DFT results

In experiments on V2ZnO6 (C2/m) at ambient pressure, the band gap is 2.09 eV (powder, diffuse reflectance). HSE06 predicts that brannerite-type V2ZnO6 (under 2 GPa pressure) has a calculated Eg of 3.50 eV.
MACE-MPA-0 (machine-learned potential) predicts that MoNi in R-3m (remark: doubtful: the cell is unstable against strain in DFT) has a bulk modulus K of 210 GPa.
In the lab, TiO2 (Pbca) shows a band gap of 3.2 eV (brookite). PBE0 gives brookite TiO2 in No. 61 a calculated minimum vertical band gap of 4.625 eV.
MACE-MPA-0 (machine-learned potential) predicts that ordered Sn0.75Ge0.25O2 in No. 3 has a volume of 11.6 Å3/atom.
r2SCAN gives PbHgSSe in No. 25 an effective mass of electrons of 0.25 m0.
rVV10 gives AlB3N2As2 in Pmm2 a formation energy from the elements of -0.03 eV atom⁻¹.
r2SCAN gives K3NbO8 in I-42m a calculated minimum vertical band gap of 3.462 eV.
HSE06@PBE predicts that NbBiPb2O6 in No. 25 (under 2 GPa pressure) has a calculated minimum vertical band gap of 2.327 eV.